DFT results

compound	space group	case	method	remark	result	measured
SrS$_{2}$O$_{6}$	R3	nanosheet, number of layers: 2	rVV10	-	energy of cleavage 0.13 J m⁻²	-
YS	-	(001)-cut slab, t ≈ 11 Å, outermost Y atoms replaced with Mn	HSE	doubtful: this k-mesh is coarse for a metal	vacuum work function 3.43 eV	-
ZnRhMg	I4mm	-	GGA-PBEsol	-	electronic density of states near the Fermi level (within about 0.4 eV) 0.293 states/eV per atom	-
Ag$_{3}$PSe$_{4}$	P$\bar{4}$3n	-	HSE	-	computed largest gap near E$_{F}$ 0.971 eV; computed E$_{LUMO}$ − E$_{HOMO}$ 0.971 eV	-
CuScSrSeTe$_{2}$	Cmcm	-	GGA-PBEsol	-	lowest ω$_{opt}$(Γ) (< 0 if imaginary) 52.92 cm-1	-
CdZr	P4/nmm	-	HSE	-	electronic density of states near the Fermi level (within about 0.2 eV) 0.626 states/eV per atom; average electron speed at the Fermi level 4.515 10⁵ m/s	-
Hf$_{3}$Ge$_{2}$	P4/mbm	Ni on the Hf site (Ni$_\text{Hf}$) (4-fold site), on 1 of 18 sublattice sites	r2SCAN+rVV10	doubtful: it includes the strain energy of another functional's geometry	energy of substitution 1.80 eV	-
CoRhTi$_{4}$(110) surface	P4/mmm	slab thickness = 8.5 Å	r2SCAN+rVV10	-	magnetic moment per atom 0.24 μB/atom	-
Sn$_{4}$Se$_{3}$STe$_{4}$	Cm	-	LDA	doubtful: it includes the strain energy of another functional's geometry	mixing energy relative to SnSTe and SnSeTe in the P21/m structure 0.972 meV/atom	-
Cd$_{2}$Ge$_{2}$PBiAs$_{2}$	C2	-	GGA-PBEsol	-	atomic volume 26.2 Å3/atom	-
NiPtCo$_{4}$	P6/mmm	neutral Pt vacancy (V$_\text{Pt}$), 36 atoms/cell	r²SCAN	doubtful: a reported test of magnetic order or of stability may not show what is said of it	average nearest-neighbor outward relaxation at the defect site -0.087 Å; largest displacement of a host atom 0.481 Å	-
ZnTe	F-43m	(110) surface, 17.1 Å film	optB86b-vdW	-	ionization potential (IP) 5.26 eV	ionisation energy 5.76 eV ((110) face)
Ti2Pt2InBi	I-42d	(110) surface, 6.6 Å film	r²SCAN	-	surface formation energy 1.58 J m⁻²	-
Bi$_{3}$SbS$_{3}$Te$_{3}$	Cm	-	rev-vdW-DF2	-	computed largest gap near E$_{F}$ 0.460 eV; computed E$_{LUMO}$ − E$_{HOMO}$ 0.460 eV	-
TiTe$_{2}$	P6$_{3}$mc	As on the Te site (As$_\text{Te}$) (site 1 of 2), on 1 of 16 sublattice sites	optPBE-vdW	-	electronic density of states near the Fermi level (within about 0.4 eV) 0.489 states/eV per atom	-
Fe3Sn	P63/mmc	(10-10) surface, 13.9 Å film	GGA-PBEsol	-	⟨d$_{NN}$⟩ 2.466 Å; film thickness (nucleus to nucleus) 12.57 Å; min. internuclear distance 2.343 Å	-